First-principles data

PET-OMat-S (machine-learned potential) predicts that orthorhombic Pt1 Si2 Zr1 (Pmn2_1) (-1.2% biaxial strain parallel to (010)) has a volume per atom of 15.7 A^3/atom.

HSE06 gives cubic perovskite CsPbF3 a computed smallest valence-to-conduction band gap at the same k-point of 3.705 eV.

MACE-MPA-0 (machine-learned potential) predicts that rhombohedral In1 Li1 O2 (R-3m) has a wavenumber of the lowest-lying optical phonon at the Brillouin zone centre (negative if imaginary) of 77.04 cm-1.

SevenNet-l3i5+D3(BJ) (machine-learned potential) gives rhombohedral I1 Mg2 P1 (R3m) an elastic stiffness c11 of 63.65 GPa, an elastic stiffness c12 of 38.37 GPa, an elastic stiffness c13 of 17.94 GPa, an elastic stiffness c33 of 59.25 GPa and an elastic stiffness c44 of -0.80 GPa.

PET-OMat-S (machine-learned potential) predicts that LiZnPS4 (I-4) (at 2 GPa) has a volume per atom of 20.7 A^3/atom. Experimentally, LiZnPS4 (I-4) at ambient pressure has a volume of 20.96 Å³/atom (diffraction).

LDA predicts that rhombohedral C4 Ge1 Si4 Sn1 (R3m) has a computed electronic band gap of 0.00 eV.

PET-OMAD-S+D3(BJ) (machine-learned potential) predicts that monoclinic Ge1 N4 Si2 (P2_1/m) (+1.6% biaxial strain parallel to (001)) has a volume per atom of 11.2 A^3/atom.

PBEsol gives ZnSiO3 (C2/m) (-1.5% uniaxial strain along [010]) a maximum first-shell Zn–neighbour separation r_max of 2.002 Å and a ⟨ε⊥⟩ of 0.314 %.

PBE gives a sheet of Mo1 S6 Ti1 Zr1 a magnetic moment of 0.18 μB/atom.

PBEsol gives Heusler TiCo2Sn (Fm-3m) (+2% [110] uniaxial strain) a mean magnitude of the group velocity on the Fermi surface of 2.666 10⁵ m/s, a largest local magnetic moment (spin contribution) of 1.014 μB, an E_strain of 3.663 meV/atom and a uniaxial stress σ (positive in tension) of 4.469 GPa. Measurements on unstrained TiCo2Sn (Fm-3m) find an ordered moment of 1.03 μB (for Co, Moment per Co).

PBEsol gives trigonal Ag5 Bi1 In1 O6 (P312) a density of states within about 0.4 eV of the Fermi energy of 0.167 states/eV per atom.

PBEsol gives Fe2Ni (P-3m1) (+0.75% biaxial strain in the (10-10) plane) a volume per atom of 11.0 A^3/atom.

PBE predicts that fcc Re has a volume per atom of 15.0 A^3/atom. When Re (P63/mmc) is measured, the volume is 14.71 Å³/atom (diffraction).

RPBE gives cubic Ru (Fm-3m) a bulk modulus K of 289 GPa. In experiments on Ru (hcp, P63/mmc), the bulk modulus is 320.8 GPa.

PBE+D3(BJ) gives trigonal Nb1 S2 (P-3m1) (remark: without LO-TO splitting) a highest Γ-point phonon frequency of 406 cm-1. When Nb1 S2 (3-layer polytype, R3m) is measured, the highest zone-centre phonon is 450 cm⁻¹ (Raman spectroscopy).

SevenNet-0 (machine-learned potential) gives CePbGa2O6 (R32) a ΔEf of -2.06 eV per atom.

PBEsol predicts that rhombohedral Al4 Hg1 Ni1 (R-3m) (-2% biaxial strain parallel to (0001)) has a lattice strain Δd/d0 of the (0001) planes of 2.176 %.

LDA gives tetragonal Ca2 F8 Ge1 Sn1 (P4mm) (at p = 2 GPa) a volume per atom of 12.6 A^3/atom.

PBE+U gives cubic Cr7 Li1 O12 (Im-3) a ΔEf of -2.08 eV per atom.

PBE gives orthorhombic Ge3 N8 Zr3 (Imm2) (+2% [001] uniaxial strain) a computed smallest valence-to-conduction band gap at the same k-point of 1.110 eV.

SevenNet-0 (machine-learned potential) predicts that body-centered cubic Pd has a ΔE vs. FCC of 34.64 meV/atom.

PBEsol gives monoclinic Al4 Ga3 In1 N8 (Cm) (+0.5% [001] uniaxial strain) a CBM effective mass of 0.23 m0.

PBE predicts that BaSrPb2O6 (P4/mmm) has a ΔEf of -1.61 eV per atom.

PBEsol predicts that rock salt SnSe (Fm-3m) has a volume per atom of 26.3 A^3/atom. When it is measured, the volume is 27.27 Å³/atom (diffraction).